{"compound": "WSm2Ba3O9", "space_group": "No. 164", "method": "r2SCAN meta-GGA", "formation energy [eV per atom]": -3.17}
{"compound": "ZnHgS2", "space_group": "No. 122", "method": "r2SCAN meta-GGA", "formation energy [eV per atom]": -0.59}
{"compound": "CuZr3(P2O7)4", "space_group": "P1", "method": "PBE0", "formation energy [eV per atom]": -2.44}
{"compound": "zincblende BP", "system": "non-spin-polarized", "experiment": "BP (F-43m): formation enthalpy -115 kJ/mol (give or take 0.024, from β-rhombohedral boron and white phosphorus, at 298 K, by fluorine combustion calorimetry)", "method": "r2SCAN meta-GGA", "formation energy [eV per atom]": -0.48}
{"compound": "KGdPdO3", "space_group": "C2/m", "method": "HSE06 hybrid DFT", "formation energy [eV per atom]": -2.04}
{"compound": "In2AgY", "space_group": "No. 139", "method": "r2SCAN+rVV10", "formation energy [eV per atom]": -0.48}
{"compound": "Ti2Ge3", "space_group": "No. 69", "method": "r2SCAN meta-GGA", "formation energy [eV per atom]": -0.39}
{"compound": "InRb", "space_group": "No. 166", "method": "r2SCAN meta-GGA", "formation energy [eV per atom]": -0.19}
{"compound": "Al3Ag2Y3", "space_group": "No. 63", "method": "r2SCAN meta-GGA", "formation energy [eV per atom]": -0.45}
{"compound": "AlVMn2", "space_group": "No. 225", "method": "r2SCAN meta-GGA", "formation energy [eV per atom]": -0.36}
{"compound": "Mo2P3O11", "space_group": "No. 5", "method": "r2SCAN+U", "formation energy [eV per atom]": -2.32}
{"compound": "Bi3InPd12", "space_group": "No. 123", "method": "r2SCAN meta-GGA", "formation energy [eV per atom]": -0.30}
{"compound": "beta-CrK2O4", "experiment": "formation enthalpy -1390 kJ/mol, or -2.06 eV/atom (298 K, thermochemical tables)", "method": "r2SCAN+rVV10", "formation energy [eV per atom]": -2.18}
{"compound": "Bi2GeO5", "space_group": "Cmc21", "method": "r2SCAN+rVV10", "formation energy [eV per atom]": -1.59}
{"compound": "fluorite-type PtGa2", "space_group": "Fm-3m", "method": "r2SCAN+rVV10", "formation energy [eV per atom]": -0.61}
{"compound": "Cu(NH3)2(C2N3)2", "space_group": "No. 14", "method": "r2SCAN+rVV10", "formation energy [eV per atom]": 0.04}
{"compound": "Ni2MgLa2", "space_group": "No. 127", "method": "r2SCAN meta-GGA", "formation energy [eV per atom]": -0.25}
{"compound": "Mo4Gd2O15", "space_group": "No. 14", "method": "r2SCAN+U", "formation energy [eV per atom]": -2.47}
{"compound": "Ba5PbTa36O96", "space_group": "C2", "method": "r2SCAN meta-GGA", "formation energy [eV per atom]": -3.13}
{"compound": "C6H8N4", "space_group": "No. 33", "method": "r2SCAN meta-GGA", "formation energy [eV per atom]": -0.05}
{"compound": "MnSmSbO", "space_group": "No. 129", "method": "r2SCAN meta-GGA", "formation energy [eV per atom]": -1.95}
{"compound": "Ag2Ba2Te3", "space_group": "No. 12", "method": "r2SCAN+rVV10", "formation energy [eV per atom]": -1.23}
{"compound": "HfSc5C4", "space_group": "No. 12", "method": "r2SCAN+rVV10", "formation energy [eV per atom]": -0.70}
{"compound": "IrFe5Si2", "space_group": "No. 115", "method": "OFR2", "formation energy [eV per atom]": -0.32}